formula; symmetry; system; experiment; functional; remark; result
tetragonal TaPb2LaO6; #123; -; -; DFT (PBE); -; E_form -2.0 eV per atom
trigonal ScBiO3; #156; -; ScBiO3 (C2): volume 13.73 Å³/atom (diffraction); LAK; -; mean atomic volume 14 Å³ per atom
α-Al2O3; #167; P = 7.5 GPa; -; DFT (PBEsol); -; enthalpy relative to the C2/m phase -77.10 meV atom⁻¹
Li2Ga; P-62m; -; -; DFT (PBEsol); -; "volumetric mass density 2.954 g/cm3; unit cell dimension c 2.618 Å"
SrPbSn2O6; Amm2; -; -; DFT (PBE); -; mean atomic volume 14 Å³ per atom
tetragonal Pb2CaSrSe6; #121; -; -; DFT (PBEsol); doubtful; density of states within about 0.2 eV of the Fermi energy 0.145 states/eV per atom
orthorhombic PbMg; #51; under biaxial strain of +1.5% in the (001) plane; -; MACE-MPA-0 (machine-learned potential); without LO-TO splitting; ω_max(Γ) 163 cm⁻¹
orthorhombic TiHfGe2; #65; -; -; LAK; -; density of states within about 0.2 eV of the Fermi energy 0.394 states/eV per atom
rhombohedral GeBi2P2I2; #166; -; -; rev-vdW-DF2; -; calculated direct band gap 0.198 eV
hexagonal MoZrN2; #187; under biaxial strain of +1% in the (0001) plane; -; DFT (PBE); -; mean atomic volume 13 Å³ per atom
trigonal HgZnS2; #156; -; -; MACE-MPA-0 (machine-learned potential); -; lowest zone-center optical phonon frequency (negative if imaginary) 46.24 cm⁻¹
monoclinic CdCaSi2O6; #15; -; -; DFT (PBEsol); -; "harmonic average of the effective mass of holes over crystal directions 2.215 m₀; Hill shear modulus 39.33 GPa; Hill Young's modulus E_H 103.8 GPa; ν (Hill average) 0.320; aggregate compressional wave velocity V_P 5.970 km/s"
tetragonal BiZrBaNaO6; #129; -; -; r2SCAN meta-GGA; -; "volumetric mass density 6.375 g/cm3; average nearest-neighbor distance ⟨d_NN⟩ 2.238 Å; lattice constant a 5.887 Å; unit cell dimension c 8.365 Å"
orthorhombic Zn2AuMn3; #65; +0.8% strain applied along the [001] axis; -; MACE-MPA-0 (machine-learned potential); -; mean atomic volume 15 Å³ per atom
Mn3InC; Pm-3m; -; -; DFT (PBEsol); -; magnetic moment per atom 0.9 μB/atom
orthorhombic BiInAg; #44; -2% strain applied along the [010] axis; -; r2SCAN meta-GGA; -; mean atomic volume 25 Å³ per atom
orthorhombic V3NbO8; #65; -; -; DFT (PBE); -; "lattice constant a 6.553 Å; unit-cell edge length b 6.589 Å; unit cell dimension c 5.839 Å; volumetric mass density 4.923 g/cm3; average nearest-neighbor distance ⟨d_NN⟩ 1.952 Å"
rhombohedral LaAlO3; R-3c; -; volume 11.05 Å³/atom (diffraction); DFT (PBE); -; mean atomic volume 11 Å³ per atom
orthorhombic MoW2TaS8; #25; -; -; optB86b-vdW; -; density of states within about 0.4 eV of the Fermi energy 0.222 states/eV per atom
monoclinic CoTiLiNaO4; #8; sheared by +3% between the [001] and [010] axes; -; DFT (PBE); -; "average nearest-neighbor distance ⟨d_NN⟩ 2.007 Å; d_min(Na–first shell) 2.292 Å; longest center-to-vertex distance in the Na coordination polyhedron 2.407 Å"
monoclinic NbTaCN; #8; -; -; DFT (PBEsol); -; "density of states within about 0.2 eV of the Fermi energy 0.523 states/eV per atom; average electron speed at the Fermi level 3.362 10⁵ m/s"
CdAuP3; C2/m; -; -; DFT (PBEsol); -; mean atomic volume 20 Å³ per atom
rhombohedral TiBaO3; #160; under biaxial strain of +1.2% in the (0001) plane; -; GLLB-SC; -; harmonic average of the effective mass of holes over crystal directions 1.617 m₀
In2Al4NSb5; P3m1; -; -; DFT (PBEsol); -; "volumetric mass density 4.813 g/cm3; average nearest-neighbor distance ⟨d_NN⟩ 2.516 Å; lattice constant a 4.269 Å; unit cell dimension c 21.00 Å; average distance from the Al site to the atoms in its nearest-neighbour shell 2.547 Å"